Calculated properties

Ni9IrZn2 in P4/mmm | DFT-r2SCAN | bulk modulus 205 GPa
C16H16N2O4 in P-1 | r2SCAN+rVV10 | bulk modulus 15 GPa
NiV2Se4 in C2/m | DFT-r2SCAN | bulk modulus 74 GPa
HfMoAl6 in P4/mmm | DFT-r2SCAN | bulk modulus 131 GPa
Zn2In2O5 in P6_3/mmc | DFT-r2SCAN | bulk modulus 154 GPa
LaIrAl3 in I4mm | DFT-r2SCAN | bulk modulus 96 GPa
Sr2Pd3AgGa4 in P-4m2 | DFT-r2SCAN | bulk modulus 82 GPa
RhPt2Zn6 in C2/m | DFT-r2SCAN | bulk modulus 147 GPa
α-AgGaO2 | DFT-r2SCAN | bulk modulus 160 GPa [experiment: bulk modulus = 172 GPa (delafossite, powder, high-pressure X-ray diffraction)]
BaV(AsO4)2 in C2/m | r2SCAN+U | bulk modulus 59 GPa
BaGa2Ge2O8 in C2/c | DFT-r2SCAN | bulk modulus 74 GPa
SmPdHg in P-62m | DFT-r2SCAN | bulk modulus 93 GPa
BaPdPt2Si2 in P-3m1 | DFT-r2SCAN | bulk modulus 109 GPa
La5SbP4 in C2/m | r2SCAN+rVV10 | bulk modulus 72 GPa
Ca3Ag2Au2 in Cmmm | DFT-r2SCAN | bulk modulus 47 GPa
In5Ga4Sn in Cm | DFT-r2SCAN | bulk modulus 45 GPa
Zr3TaFe4 in P4/mmm | DFT-r2SCAN | bulk modulus 152 GPa
CaInGe in C2/m | DFT-r2SCAN | bulk modulus 49 GPa
MgCdS2 in C2/m | DFT-r2SCAN | bulk modulus 81 GPa
MgHg2Te3 in Cc | r2SCAN+rVV10 | bulk modulus 41 GPa
B-type Ho2O3 | DFT-r2SCAN | bulk modulus 165 GPa [experiment: Ho2O3 (Ia-3): bulk modulus = 155 GPa (powder, equation of state)]
LaSn4 in Imma | DFT-r2SCAN | bulk modulus 55 GPa
ZnGa2Te2S2 in P1 | r2SCAN+rVV10 | bulk modulus 44 GPa
BaSrAu2Ga2 in P-3m1 | DFT-r2SCAN | bulk modulus 50 GPa